Crystal; Space group; Method; Calculated bandgap energy [eV]; expt.
monoclinic Na₂In₂GeSe₆; Cc, #9; DD-RSH-CAM with spin-orbit coupling; 2.98; band gap 2.47 eV (powder, UV-vis-NIR diffuse reflectance)
PCl3; P21; r²SCAN+D4; 4.06; -
orthorhombic KCu₂VSe₄; Pma2, #28; r²SCAN+rVV10; 0.90; -
orthorhombic FrLiMgI₄; Ama2, #40; hybrid DFT (HSE06); 4.91; -
cubic PbO; P2₁3, #198; hybrid DFT (HSE06); 3.07; PbO (tetragonal alpha-PbO, P4/nmm): band gap 1.9 eV (optical measurement)
CsAg2F7; Cmce; DFT (r2SCAN); 1.33; -
monoclinic TaTe₂Cl₆; C2/m, #12; r²SCAN+rVV10; 1.07; -
ZrNI; R-3m; hybrid DFT (HSE06); 1.45; -
tetragonal Lu₃O₄Cl; P4/mmm, #123; hybrid DFT (HSE06); 2.29; -
orthorhombic Mg₂IrH₅; Cmcm, #63; hybrid DFT (HSE06); 1.07; -
ZnMnSe2; Pmc21; hybrid DFT (HSE06); 2.92; -
LiLuO2; R-3m; hybrid DFT (HSE06); 6.10; -